DFT results

Compound & Symmetry & observed & Theory & Remark & Result \\
\hline
Al2CeCu4 & I4/mmm, no. 139 & - & DFT (r2SCAN) & - & maximum atomic magnetic moment μ$_{max}$ 0.72 Bohr magnetons; spontaneous magnetization 0.00 T; magnitude of the spin polarization at the Fermi level 0.00 % \\
Cs$_{2}$F$_{6}$KMn & #139 & - & r²SCAN+U & the magnetic order is undecided & maximum atomic magnetic moment μ$_{max}$ 3.31 Bohr magnetons; spontaneous magnetization 0.25 T; lowest energy among non-FM spin configurations, referenced to FM 0.0 meV per magnetic atom \\
AlCoFe$_{4}$ & #123 & - & DFT (r2SCAN) & - & maximum atomic magnetic moment μ$_{max}$ 2.91 Bohr magnetons; spontaneous magnetization 1.97 T; magnitude of the spin polarization at the Fermi level 47 %; lowest energy among non-FM spin configurations, referenced to FM 5 meV per magnetic atom \\
CCuLiNa$_{2}$O$_{7}$P & #11 & - & r²SCAN+U & - & maximum atomic magnetic moment μ$_{max}$ 0.72 Bohr magnetons; spontaneous magnetization 0.00 T; lowest energy among non-FM spin configurations, referenced to FM -7 meV per magnetic atom \\
ClFeO & #59 & - & r²SCAN+U+rVV10 & - & maximum atomic magnetic moment μ$_{max}$ 3.89 Bohr magnetons; spontaneous magnetization 0.00 T; lowest energy among non-FM spin configurations, referenced to FM -112 meV per magnetic atom \\
TmMn2O5 & Pbam & - & r²SCAN+U & 4f moments left out & maximum atomic magnetic moment μ$_{max}$ 3.27 Bohr magnetons; spontaneous magnetization 0.00 T; lowest energy among non-FM spin configurations, referenced to FM -8 meV per magnetic atom \\
CaCuF$_{4}$ & #140 & - & r²SCAN+U+rVV10 & - & maximum atomic magnetic moment μ$_{max}$ 0.80 Bohr magnetons; spontaneous magnetization 0.00 T; lowest energy among non-FM spin configurations, referenced to FM -1 meV per magnetic atom \\
spinel GeNi$_{2}$O$_{4}$ & - & ordered moment 2.2 μB (cubic, for Ni, 4.2 K) & hybrid DFT (HSE06) & - & maximum atomic magnetic moment μ$_{max}$ 1.71 Bohr magnetons; spontaneous magnetization 0.00 T; lowest energy among non-FM spin configurations, referenced to FM -2 meV per magnetic atom \\
Cu$_{6}$Li$_{5}$O$_{28}$P$_{8}$ & #2 & - & r²SCAN+U & the magnetic order is undecided & maximum atomic magnetic moment μ$_{max}$ 0.74 Bohr magnetons; spontaneous magnetization 0.12 T; magnitude of the spin polarization at the Fermi level 100 %; lowest energy among non-FM spin configurations, referenced to FM 1 meV per magnetic atom \\
Co2Pd3 & R-3m & - & DFT (r2SCAN) & - & maximum atomic magnetic moment μ$_{max}$ 2.11 Bohr magnetons; spontaneous magnetization 0.83 T; magnitude of the spin polarization at the Fermi level 66 %; lowest energy among non-FM spin configurations, referenced to FM 7 meV per magnetic atom \\
Cl$_{2}$Cu$_{3}$H$_{6}$NiO$_{6}$ & #166 & - & r²SCAN+U+rVV10 & - & maximum atomic magnetic moment μ$_{max}$ 1.71 Bohr magnetons; spontaneous magnetization 0.00 T; lowest energy among non-FM spin configurations, referenced to FM -12 meV per magnetic atom \\
CoFeGaV & #216 & - & DFT (r2SCAN) & - & maximum atomic magnetic moment μ$_{max}$ 1.79 Bohr magnetons; spontaneous magnetization 0.00 T; magnitude of the spin polarization at the Fermi level 0.00 % \\
HfFeAl & Amm2 & - & DFT (r2SCAN) & the magnetic order is undecided & maximum atomic magnetic moment μ$_{max}$ 2.42 Bohr magnetons; spontaneous magnetization 0.00 T; magnitude of the spin polarization at the Fermi level 0.00 %; lowest energy among non-FM spin configurations, referenced to FM -8 meV per magnetic atom \\
FeGaMn$_{6}$N$_{2}$ & #225 & - & DFT (r2SCAN) & - & maximum atomic magnetic moment μ$_{max}$ 3.03 Bohr magnetons; spontaneous magnetization 0.00 T; magnitude of the spin polarization at the Fermi level 0.00 %; lowest energy among non-FM spin configurations, referenced to FM -10 meV per magnetic atom \\
FeGeHf & #189 & - & DFT (r2SCAN) & the magnetic order is undecided & maximum atomic magnetic moment μ$_{max}$ 2.30 Bohr magnetons; spontaneous magnetization 0.13 T; magnitude of the spin polarization at the Fermi level 17 %; lowest energy among non-FM spin configurations, referenced to FM -72.5 meV per magnetic atom \\
Au$_{5}$BiRb$_{12}$ & #71 & - & DFT (r2SCAN) & the magnetic order is undecided & maximum atomic magnetic moment μ$_{max}$ 0.10 Bohr magnetons; spontaneous magnetization 0.02 T; magnitude of the spin polarization at the Fermi level 28 % \\
Ti3Zn2Al2 & Cmmm & - & DFT (r2SCAN) & the magnetic order is undecided & maximum atomic magnetic moment μ$_{max}$ 0.71 Bohr magnetons; spontaneous magnetization 0.00 T; magnitude of the spin polarization at the Fermi level 0.00 %; lowest energy among non-FM spin configurations, referenced to FM -4 meV per magnetic atom \\
CuNa$_{4}$O$_{3}$ & #9 & - & r²SCAN+U & the magnetic order is undecided & maximum atomic magnetic moment μ$_{max}$ 0.59 Bohr magnetons; spontaneous magnetization 0.10 T; lowest energy among non-FM spin configurations, referenced to FM 0.0 meV per magnetic atom \\
DyFe6GaGe5 & P-6m2, no. 187 & - & DFT (r2SCAN) & 4f moments left out & maximum atomic magnetic moment μ$_{max}$ 2.57 Bohr magnetons; lowest energy among non-FM spin configurations, referenced to FM -17 meV per magnetic atom \\
LiTiO2 & I41/amd & - & DFT (r2SCAN) & - & maximum atomic magnetic moment μ$_{max}$ 0.29 Bohr magnetons; spontaneous magnetization 0.00 T; magnitude of the spin polarization at the Fermi level 0.00 %; lowest energy among non-FM spin configurations, referenced to FM -5 meV per magnetic atom \\
Fe$_{5}$Ir$_{3}$ & #65 & - & DFT (r2SCAN) & - & maximum atomic magnetic moment μ$_{max}$ 3.28 Bohr magnetons; spontaneous magnetization 2.04 T; magnitude of the spin polarization at the Fermi level 37 %; lowest energy among non-FM spin configurations, referenced to FM 115 meV per magnetic atom \\
Sr2MnSnO6 & Fm-3m & - & r²SCANh & - & maximum atomic magnetic moment μ$_{max}$ 2.53 Bohr magnetons; spontaneous magnetization 0.00 T; lowest energy among non-FM spin configurations, referenced to FM -10 meV per magnetic atom \\
βII-FeLi$_{2}$O$_{4}$Si & - & - & DFT (r2SCAN) & - & maximum atomic magnetic moment μ$_{max}$ 3.26 Bohr magnetons; spontaneous magnetization 0.00 T; lowest energy among non-FM spin configurations, referenced to FM -7 meV per magnetic atom \\
Ir$_{2}$LaO$_{6}$ & #162 & - & DFT (r2SCAN) & - & maximum atomic magnetic moment μ$_{max}$ 0.63 Bohr magnetons; spontaneous magnetization 0.00 T; lowest energy among non-FM spin configurations, referenced to FM -7 meV per magnetic atom \\
CoPSc$_{2}$ & #38 & - & DFT (r2SCAN) & - & maximum atomic magnetic moment μ$_{max}$ 1.23 Bohr magnetons; spontaneous magnetization 0.00 T; magnitude of the spin polarization at the Fermi level 0.00 %; lowest energy among non-FM spin configurations, referenced to FM -16.3 meV per magnetic atom \\
ScTc$_{2}$W & #225 & - & DFT (r2SCAN) & the magnetic order is undecided & maximum atomic magnetic moment μ$_{max}$ 0.15 Bohr magnetons; spontaneous magnetization 0.05 T; magnitude of the spin polarization at the Fermi level 6 %; lowest energy among non-FM spin configurations, referenced to FM 1 meV per magnetic atom \\
CoF$_{6}$Sr & #166 & - & r²SCAN+U & - & maximum atomic magnetic moment μ$_{max}$ 0.89 Bohr magnetons; spontaneous magnetization 0.00 T; lowest energy among non-FM spin configurations, referenced to FM -1 meV per magnetic atom \\
C14 Laves phase Co$_{2}$Nb & - & - & DFT (r2SCAN) & - & maximum atomic magnetic moment μ$_{max}$ 1.82 Bohr magnetons; spontaneous magnetization 1.13 T; magnitude of the spin polarization at the Fermi level 45 %; lowest energy among non-FM spin configurations, referenced to FM 27 meV per magnetic atom \\
Y12Co5Bi & Immm & - & DFT (r2SCAN) & the magnetic order is undecided & maximum atomic magnetic moment μ$_{max}$ 1.52 Bohr magnetons; spontaneous magnetization 0.00 T; magnitude of the spin polarization at the Fermi level 0.00 %; lowest energy among non-FM spin configurations, referenced to FM -9 meV per magnetic atom \\
antiperovskite Mn$_{3}$NRh & #221 & - & DFT (r2SCAN) & - & maximum atomic magnetic moment μ$_{max}$ 3.17 Bohr magnetons; spontaneous magnetization 0.00 T; magnitude of the spin polarization at the Fermi level 0.00 %; lowest energy among non-FM spin configurations, referenced to FM -193 meV per magnetic atom \\
GdFeO3-type O$_{3}$RuSr & - & ordered moment 1.4 μB (for Ru, neutron powder diffraction), saturation magnetisation 0.2 T & DFT (r2SCAN) & - & maximum atomic magnetic moment μ$_{max}$ 1.13 Bohr magnetons; spontaneous magnetization 0.38 T; magnitude of the spin polarization at the Fermi level 100 %; lowest energy among non-FM spin configurations, referenced to FM 81 meV per magnetic atom \\
AlFe$_{7}$ & #225 & - & DFT (r2SCAN) & - & maximum atomic magnetic moment μ$_{max}$ 3.01 Bohr magnetons; spontaneous magnetization 2.25 T; magnitude of the spin polarization at the Fermi level 64 %; lowest energy among non-FM spin configurations, referenced to FM 105 meV per magnetic atom \\